DFT results

Formula, Symmetry, System, Functional, Remark, Result, expt.
tetragonal ordered Al0.2Sc0.8N, No. 87, -, DFT-LDA, -, calculated band-gap energy 0.20 eV, -
monoclinic Pd8Pt2Mn, No. 12, spin polarisation off, HSE06 hybrid DFT, doubtful: it includes the strain energy of another functional's geometry, energy relative to the FM-initialized state 4421 meV per Mn atom, -
C12H6N2O2S2, P21/c, -, evGW0@r²SCAN, -, calculated minimum direct band gap 2.696 eV, -
rhombohedral In2B3N3P2, No. 160, -, r²SCAN+rVV10, -, lattice parameter a 2.925 angstrom; c 48.18 angstrom; mass density 5.109 g/cc; ⟨dNN⟩ 1.819 angstrom, -
tetragonal V2ZnO4, No. 141, -, MACE-MPA-0 (machine-learned potential), -, cell volume per atom 11.2 Å³/atom, V2ZnO4 (Fd-3m): volume 10.62 Å³/atom (diffraction)
rhombohedral LuSiO, No. 166, shear strain of +2.25% between the [11-20] and [1-100] directions, r2SCAN meta-GGA, -, electron effective mass m* 0.27 m_e, -
monoclinic NbHfSe2Te2, No. 12, (100) plane strained biaxially by -1%, r²SCAN+rVV10, -, DOS near EF (about ±0.2 eV) 0.458 states/eV per atom; strain energy 2.077 meV per atom; average in-plane stress (tensile positive) -1.192 GPa, -
tetragonal AlNi8, No. 139, -, r2SCAN meta-GGA, -, lattice parameter a 7.415 angstrom; c 3.505 angstrom; mass density 8.557 g/cc; ⟨dNN⟩ 2.457 angstrom, -
rhombohedral Al2Co3, No. 166, uniaxial strain ε = -1.6% along [0001], EAM (force field), -, strain energy 1.234 meV per atom; uniaxial stress (tension positive) -1.767 GPa, -
tetragonal Ni2Rh5Mn, No. 139, -, v2-sregTM, doubtful, magnetization M 0.15 μ_B/atom, -
hexagonal AlCoFe, No. 194, -, EV93, -, DOS near EF (about ±0.2 eV) 0.750 states/eV per atom; DOS spin polarization near EF -44.65 %; maximum atom-resolved spin moment 2.435 μB, -
1T-silicon ditelluride, -, uniaxial strain ε = +2.4% along [1-100], DFT-LDA, -, cell volume per atom 26.2 Å³/atom, -